Within r²SCAN, silica in I4_1/amd (started as anatase) is found to have an atomic volume of 8.5 A^3/atom. In the lab, SiO2 (P3221) shows a volume of 12.56 Å³/atom (diffraction). CdHgTiSe4 in I-4 was studied in PBEsol, where its atomic volume equals 26.6 A^3/atom. α-niobium dioxide (-1% biaxial strain in the (001) plane) was studied in r²SCAN, where its frequency of the lowest Γ-point optical mode (negative values denote imaginary frequencies) equals 69.49 cm-1. V4IrNi3 in R-3m (at 3 GPa) was studied in PBEsol, where its atomic volume equals 12.1 A^3/atom. Sc4Pd2AgIn in R-3m (+1% biaxial strain in the (11-20) plane, other dimensions held) was studied in r²SCAN, where its density of states within about 0.2 eV of the Fermi energy equals 0.633 states/eV per atom, its elastic strain energy equals 2.427 meV atom⁻¹ and its mean in-plane stress σ∥ (positive = tensile) equals 2.080 GPa. Within rVV10, CH6N4O4 in P2_1/c (at 8 GPa) is found to have an atomic volume of 7.2 A^3/atom. Experimentally, CH6N4O4 (P21/c) at ambient pressure has a volume of 9.09 Å³/atom (296 K, diffraction). the Mo-Co-Ni compound Mo2Co5Ni in Amm2 was studied in HSE06, where its density of states within about 0.2 eV of the Fermi energy equals 0.415 states/eV per atom, its spin polarization ratio near the Fermi energy equals 53.95 % and its largest atomic spin magnetic moment equals 1.499 μB. Within HSE06, LiAgIn2Se4 in I-4 (+2% biaxial strain in the (100) plane) is found to have a calculated lowest direct bandgap of 1.689 eV, a harmonic mean of the directional hole effective masses of 0.385 m0, an elastic strain energy of 2.855 meV atom⁻¹ and a mean in-plane stress σ∥ (positive = tensile) of 0.828 GPa.